Simulation summary

- KBiO2 (P63/mmc): DFT-PBE E_f -1.06 eV per atom
- Pd₃IrSi₄ (Pm): DFT-PBEsol volume 14.4 A^3/atom
- In₂CO (P3m1): SCAN theoretical energy gap 0.00 eV
- Au₄EuSi₂ (P4₂/mmc): PBE+U E_f -0.41 eV per atom
- Au2Pb (Fd-3m): PET-OMAD-S (machine-learned potential) volume 20.9 A^3/atom [experiment: volume = 20.75 Å³/atom (diffraction)]
- BN (boron nitride) (P6₃/mmc), initially NiAs-type: DFT-r2SCAN theoretical energy gap 1.51 eV [experiment: BN (phase not stated): band gap = 6.4 eV (300 K, indirect)]
- ordered W₀.₅Mo₀.₅S₂, free-standing 2D crystal, uniaxial strain of -1.5% parallel to the shortest primitive vector: DFT-PBEsol hole effective mass mh* harmonically averaged over directions 0.498 m_0, ΔE vs. the undeformed cell 3.145 meV per atom, in-plane uniaxial stress (+ tensile, − compressive) -2.252 N/m
- MoTi₂CN₂ (P3̄m1), ε_[11̄00] = +0.8%, uniaxial: DFT-r2SCAN volume 9.9 A^3/atom
- YBAlN₃ (P2₁): DFT-PBE electron effective mass 0.72 m_0
- spinel cadmium indate: DFT-PBE (remark: doubtful) hole effective mass mh* harmonically averaged over directions 1.768 m_0
- ReHfSi (P6̄2m): revTPSS (remark: doubtful: it includes the strain energy of another functional's geometry) E_f -0.86 eV per atom
- 6H-SiC (P63mc), started as P63mc: Tersoff (force field) volume 9.8 A^3/atom [experiment: volume = 10.36 Å³/atom (6-layer polytype, diffraction)]